## BaCl₂ (#189)
MACE-MPA-0 (machine-learned potential) results
volume: 30 Å³ per atom
experimental value: BaCl2 (Fm-3m): volume = 32.95 Å³/atom (diffraction)

## Y₂O₃ (#191), neutral O vacancy defect, 30-atom host supercell
GGA-PBEsol results
average outward breathing displacement of the defect's nearest neighbours: 0.077 Å
largest displacement of a host atom: 0.079 Å

## wurtzite CdTe(101̄0), 11.9 Å slab
PW91 results
E_vac − E_VBM: 5.3 eV
experimental value: CdTe (F-43m): ionisation energy = 5.72 eV

## antifluorite K₂S(1 1 1), 12.5 Å slab
vdW-DF-cx results
electron affinity χ: 0.3 eV

## FeSeS(1 0 0) (#31), 5.2 Å slab
GGA-PBEsol results
remark: doubtful
E_vac − E_F: 5.0 eV

## C (#166), 2D form, 1 monolayer
r²SCAN+rVV10 results
nearest-neighbor distance averaged over all atoms: 1.419 Å
height difference Δz between the highest and lowest atoms: 0.000 Å
unit cell dimension a: 2.457 Å

## WMoS₃Se (#156), neutral Li in an interstitial position, 24-atom cell, μ_i = μ_i(pure element)
LAK results
remark: doubtful: it includes the strain energy of another functional's geometry
formation energy E_f: -0.2 eV

## Hf2ZrS2Se4 (Cm), sheet, 1 layer
MACE-MPA-0+D3(BJ) (machine-learned potential) results
enthalpy of formation: -1.4 eV/atom

## Ga₄ScAlN₆ (#8)
r²SCAN+D3(BJ) results
volume: 12 Å³ per atom

## Mo₃GeSi₅ (#42), substitutional As impurity at the Si site (next to 3 Ge, 5 Mo and 2 Si), substitution level 1/15
PET-OMAD-S (machine-learned potential) results
substitution energy E_sub: 0.9 eV

## Co₂PAs (#31)
GGA-PBEsol results
remark: without LO-TO splitting
ω_max(Γ): 412 cm-1

## RuAl₂ (#139)
GGA-PBE results
volume: 14 Å³ per atom

## Sc3AlN4 (R-3m), (11-20) surface, 6.2 Å film
HSE results
electron affinity χ: 2.0 eV

## SbPO4 (P21/m)
PBE+D3(BJ) results
unit cell dimension a: 4.726 Å
lattice parameter b: 6.846 Å
c-axis length: 5.051 Å
experimental value: a = 5.103, b = 6.772, c = 4.744 Å (monoclinic layered, 300 K, powder XRD, on the paper's own axes)

## Hf₃ZrC₂N₂ (#25), neutral Hf vacancy defect (site 3 of 3), 32-atom host supercell
r²SCAN results
average outward breathing displacement of the defect's nearest neighbours: 0.124 Å
largest displacement of a host atom: 0.138 Å

## CdGeBr₆ (#146), 2D form, 1 monolayer
SevenNet-0+D3(BJ) (machine-learned potential) results
cleavage energy E_cl: 0.2 J/m^2